DFT results

Formula, Symmetry, Case, Method, Remark, Result, experiment
SrB6, Pm-3m, -, HSE06+D3, -, V/N 10.2 Å³/atom, -
La2Zr2O7 pyrochlore, -, -, HSE06+D3, -, computed bandgap energy 5.65 eV, -
Eu, "Im-3m, no. 229", -, HSEsol, -, V/N 46.8 Å³/atom, -
Ni2Mo3O8, P63mc, -, LAK, -, magnetic moment 0.31 μB per atom, -
CsGdZnTe3, "Cmcm, no. 63", -, HSE06+D3, -, μ_spin(Gd) 7.04 Bohr magnetons, -
tetragonal BaO2, "I4/mmm, no. 139", -, RPBE, "of the electrons alone, at long wavelengths", index of refraction 1.85; n_max − n_min 0.0123, "refractive index = 1.85 (at 589 nm, greatest principal value)"
CrB-type YSi, "Cmcm, no. 63", -, PBE, -, V/N 21.7 Å³/atom, -
WB4, P63/mmc, -, revTPSS, -, single-crystal elastic constant C33 1008 GPa; single-crystal elastic constant C44 166 GPa; single-crystal elastic constant C66 222 GPa, -
alpha-Mn3O4, -, -, "PBE+D3, Reuss's bound, as under hydrostatic pressure", D3 may have made this false, compression modulus 123 GPa, bulk modulus = 132.6 GPa (synchrotron X-ray diffraction to 7.2 GPa)
rock-salt YbP, -, -, PBE+D3, -, compression modulus 72 GPa, "bulk modulus = 104 GPa (295 K, synchrotron powder X-ray diffraction under pressure)"
A15 Nb3Ir, -, -, HSE06, -, magnetic moment 0.00 μB per atom, -
LaCuOSe, P4/nmm, on the r2SCAN structure, PBEsol-1/2, -, "computed smallest direct band-gap energy Eg,dir 2.67 eV", band gap = 2.8 eV (ZrCuSiAs type)
RuIn3, "P4_2/mnm, no. 136", -, r²SCANh, -, TD 308 K, "Debye temperature = 258 K (single crystal, calorimetric, specific heat)"
rock-salt VO, "Fm-3m, no. 225", -, vdW-DF2, -, "computed smallest direct band-gap energy Eg,dir 1.06 eV", -
stannite Cu2ZnGeSe4, I-42m, -, HSEsol, -, a-axis length 5.534 angstrom; lattice parameter c 11.127 angstrom, "a = 5.606 Å (reported as stannite, Cu/Zn disorder likely, X-ray diffraction)"
R-phase BiFeO3, -, -, PBE+U, -, single-crystal elastic constant C33 134 GPa; single-crystal elastic constant C44 33.8 GPa; single-crystal elastic constant C66 48.0 GPa, "C44 = 40 GPa (by acoustic pump-probe spectroscopy, on a single crystal)"